crystal	symmetry	case	observed	functional	remark	result
SZO (SrZrO3)	Pm-3m	on the lattice of BaZrO3	-	PBEsol	-	mean electronic dielectric constant ε_∞ 4.668; long-wavelength index of refraction (isotropic average) 2.161; refractive index difference n_e − n_o 0.000
Mg2RbAsS	I-4m2	-	-	PBE+D3(BJ)+U	doubtful	mean electronic dielectric constant ε_∞ 5.690; long-wavelength index of refraction (isotropic average) 2.385
gallium nitride (GaN)	P63/mmc	on the lattice of AlN	unstrained GaN (P63mc): electronic permittivity = 5.3, refractive index = 2.32 (at 1550 nm)	PBE	-	mean electronic dielectric constant ε_∞ 5.948; long-wavelength index of refraction (isotropic average) 2.439; refractive index difference n_e − n_o 0.117
mercury telluride (HgTe)	P3221	+0.5% biaxial strain in the (0001) plane	unstrained HgTe (F-43m): refractive index = 3.7; unstrained HgTe (zincblende, F-43m): electronic permittivity = 15.2 (77 K)	r2SCAN	doubtful	mean electronic dielectric constant ε_∞ 11.86; long-wavelength index of refraction (isotropic average) 3.443
wurtzite CdS	P63mc	+2.4% biaxial strain in the (11-20) plane	unstrained CdS (wurtzite, P63mc): electronic permittivity = 5.4, refractive index = 2.529	PBEsol	doubtful	mean electronic dielectric constant ε_∞ 6.373; long-wavelength index of refraction (isotropic average) 2.524
CuSbBr4	P2/m	-	-	LDA	doubtful	mean electronic dielectric constant ε_∞ 10.32; long-wavelength index of refraction (isotropic average) 3.213
layered cesium antimony iodide	-	+1.6% biaxial strain in the (0001) plane	-	PBE	-	mean electronic dielectric constant ε_∞ 5.001; long-wavelength index of refraction (isotropic average) 2.236
Zn4SeTe3	P3m1	-	-	PBEsol	doubtful	mean electronic dielectric constant ε_∞ 8.710; long-wavelength index of refraction (isotropic average) 2.951
Be2ZnN2	P-3m1	-	-	LDA	-	mean electronic dielectric constant ε_∞ 5.997; long-wavelength index of refraction (isotropic average) 2.449; refractive index difference n_e − n_o 0.246
ZrSiC2	P63mc	-2.25% uniaxial strain along [0001]	-	r2SCAN+D3(BJ)	doubtful	mean electronic dielectric constant ε_∞ 12.01; long-wavelength index of refraction (isotropic average) 3.466
strontium hafnate (SrHfO3)	R3m	-	-	LDA	-	mean electronic dielectric constant ε_∞ 4.367; long-wavelength index of refraction (isotropic average) 2.090; refractive index difference n_e − n_o -0.001
spinel zinc rhodium oxide	-	-	-	PBEsol	doubtful	mean electronic dielectric constant ε_∞ 9.043; long-wavelength index of refraction (isotropic average) 3.007
InCuCs2Br6	I4/mmm	-	-	PBE	doubtful	mean electronic dielectric constant ε_∞ 5.242; long-wavelength index of refraction (isotropic average) 2.290
NbAl2SbO8	Cm	-	-	r2SCAN+D3(BJ)	-	mean electronic dielectric constant ε_∞ 3.663; long-wavelength index of refraction (isotropic average) 1.914
4H-silicon carbide	P63mc	started as P63mc (form 1)	electronic permittivity = 6.78 (4H, along c), refractive index = 2.7 (4H, 298 K); SiC (4-layer polytype, P63mc): size of the birefringence = 0.0543 (doped, at 584 nm, interference fringes in a prism)	PBE+D3(BJ)	-	mean electronic dielectric constant ε_∞ 7.084; long-wavelength index of refraction (isotropic average) 2.662; refractive index difference n_e − n_o 0.056
silver aluminum telluride (AgAlTe2)	I-42d	+0.8% biaxial strain in the (001) plane	-	PBE	doubtful	mean electronic dielectric constant ε_∞ 8.836; long-wavelength index of refraction (isotropic average) 2.973